Crystal & Space group & lab value & Theory & Mean atomic volume [Å³ per atom] \\
\hline
Fr2SrV4O12 & P4/mmm, No. 123 & - & r²SCAN+U & 19 \\
tetragonal HgCu$_{2}$SiSe$_{4}$ & I$\bar{4}$2m & - & r²SCAN & 23 \\
triclinic AuPS$_{4}$ & P$\bar{1}$ & volume = 26.50 Å³/atom (diffraction) & r²SCAN+rVV10 & 26 \\
tetragonal HgAg$_{2}$GeS$_{4}$ & I$\bar{4}$2m & - & r²SCAN & 23 \\
triclinic SrBa$_{3}$Sb$_{2}$O$_{9}$ & P$\bar{1}$ & volume = 16.27 Å³/atom (298 K, diffraction) & r²SCAN & 16 \\
rhombohedral GdRbS$_{2}$ & R$\bar{3}$m & volume = 27.71 Å³/atom (293 K, diffraction) & r²SCAN+rVV10 & 28 \\
orthorhombic PtK$_{2}$S$_{2}$ & Immm & volume = 23.82 Å³/atom (diffraction) & r²SCAN & 24 \\
hexagonal YSF & P6$_{3}$/mmc & volume = 19.75 Å³/atom (diffraction) & r²SCAN & 20 \\
monoclinic YLaO$_{3}$ & C2 & - & r²SCAN & 17 \\
rhombohedral In$_{2}$MgSe$_{4}$ & R$\bar{3}$m & - & r²SCAN+rVV10 & 27 \\
rhombohedral EuNaS$_{2}$ & R$\bar{3}$m & - & r²SCAN & 24 \\
orthorhombic CuDyBaTe$_{3}$ & Cmcm & - & r²SCAN+rVV10 & 31 \\
hexagonal Mn$_{3}$Sr$_{4}$Ge$_{3}$O$_{15}$ & P6$_{3}$/m & volume = 13.28 Å³/atom (293 K, diffraction) & r²SCAN+U & 13 \\
Ruddlesden-Popper CdCs$_{2}$Cl$_{4}$ & - & volume = 33.36 Å³/atom (diffraction) & r²SCAN+rVV10 & 33 \\
GaVF6 & R-3 & - & r²SCAN+U & 12 \\
orthorhombic FeSr$_{4}$SbO$_{8}$ & Cmmm & - & r²SCAN+U & 14 \\